Benchmark for orthorhombic SiAs2 (Pbam)

Formation energy. Measurements give -11.1 kJ/mol, or -0.03835 eV/atom (formation enthalpy, 298 K, direct synthesis drop calorimetry). Calculations give -0.113 eV/atom with r2SCAN, -0.104 eV/atom with r2SCAN+rVV10, -0.063 eV/atom with vdW-DF-cx, -0.069 eV/atom with rev-vdW-DF2, -0.067 eV/atom with optB86b-vdW and -0.11 eV/atom with r2SCAN+D4.

Density. Measurements give 4.3 g/cm³. Calculations give 4.2 g/cm³ with r2SCAN+D4, 4.4 g/cm³ with vdW-DF-cx, 4.175 g/cm³ with HSE06+D3, 4.28 g/cm³ with optB86b-vdW, 3.98 g/cm³ with r2SCAN, 4.23 g/cm³ with r2SCAN+rVV10 and 4.24 g/cm³ with rev-vdW-DF2.